First-principles data

When V5Si3 (I4/mcm) is calculated with the RPA on the volume (on r2SCAN's orbitals), the RPA atomic volume is 13.16 Å^3/atom. When it is measured, the volume is 13.21 Å³/atom (diffraction). We ran the RPA on the volume (on r2SCAN's orbitals) on ThSn2 (Cmcm) and found that its RPA atomic volume is 27.61 Å^3/atom. In experiments on it, the volume is 27.79 Å³/atom (diffraction). We ran the RPA on the volume (on r2SCAN's orbitals) on PdSn (Pnma, orthorhombic) and found that its RPA atomic volume is 18.92 Å^3/atom. Measurements on PdSn (Pnma) find a volume of 18.74 Å³/atom (diffraction). We ran the RPA on the volume (on r2SCAN's orbitals) on Ti5TaN6 (C2/m) and found that its RPA atomic volume is 9.72 Å^3/atom. We ran the RPA on the volume (on r2SCAN's orbitals) on A15 Nb3Rh and found that its RPA atomic volume is 16.97 Å^3/atom. Measurements on it find a volume of 16.73 Å³/atom (diffraction).